First-principles data

HSE06 predicts that TiCo6Ge6 in P6/mmm (-2.25% uniaxial strain along [0001], other dimensions held) has an electronic density of states near the Fermi level (within about 0.4 eV) of 0.236 states/eV per atom.
MS-B86bl predicts that In₅Al₃N₄As₄ in R3m, No. 160 has an electronic density of states near the Fermi level (within about 0.4 eV) of 0.071 states/eV per atom.
LDA+SOC gives CaAgBi in P6₃mc, No. 186 a cell volume per atom of 24.6 Å3/atom.
r2SCAN gives BaCa₂ZnSi₂O₈ in P-3m1, No. 164 a conduction-band effective mass of 0.42 m_e.
PBEsol predicts that K2NiF4-type distrontium ruthenate (at p = 15 GPa) has a cell volume per atom of 12.3 Å3/atom. When Sr2RuO4 (I4/mmm) at ambient pressure is measured, the volume is 13.56 Å³/atom (diffraction).
rVV10 predicts that Co₄Zn in I4/m, No. 87 (spin spiral with a rotation angle of 120°) has a net magnetization of 0.00 μB/atom.
PBEsol gives W₃RuN₄ in Fmm2, No. 42 a cell volume per atom of 10.2 Å3/atom.
r2SCAN gives Pd6Au5In in P2/m a ΔEf of -0.25 eV/atom.
OFR2 predicts that Sc₃CoPt₂ in P4/mmm, No. 123 has an electronic density of states near the Fermi level (within about 0.2 eV) of 0.475 states/eV per atom, a spin polarization around the Fermi energy of 10.87 % and a largest atomic spin magnetic moment of 1.143 Bohr magnetons.
r2SCAN predicts that PbMg2ZnTe4 in Pmm2 has a ΔEf of -0.71 eV/atom.
HSE06 gives ZrAu₃ in Pmmn, No. 59 (under biaxial strain of +1.5% in the (010) plane) a cell volume per atom of 18.4 Å3/atom.
PBEsol gives SrV₂Al₉ in P6/mmm, No. 191 an electronic density of states near the Fermi level (within about 0.4 eV) of 0.518 states/eV per atom.
PBEsol predicts that FePtNi14 in Amm2 has an electronic density of states near the Fermi level (within about 0.4 eV) of 1.436 states/eV per atom, a spin polarization around the Fermi energy of -60.39 %, a G_Hill of 101.1 GPa, a VRH Young's modulus of 264.7 GPa, a largest atomic spin magnetic moment of 2.760 Bohr magnetons and a Poisson's ratio (Voigt–Reuss–Hill average) of 0.309.
HISS predicts that InSe (indium monoselenide) in C2/m, No. 12 (-1% [100] uniaxial strain) has a calculated smallest direct gap of 2.349 eV. When unstrained InSe (layered) is measured, the smallest direct gap is 1.42 eV (optical).
HSE06 gives Li₂MgNi₃H₉ in P-3m1, No. 164 (under biaxial strain of -1.5% in the (0001) plane) an electronic density of states near the Fermi level (within about 0.4 eV) of 0.105 states/eV per atom.
PET-OMat-S (machine-learned potential) gives LaIrSi in P2₁3, No. 198 (at p = 0.5 GPa) a cell volume per atom of 22.1 Å3/atom. Experiment gives LaIrSi (P213) at ambient pressure a volume of 21.47 Å³/atom (diffraction).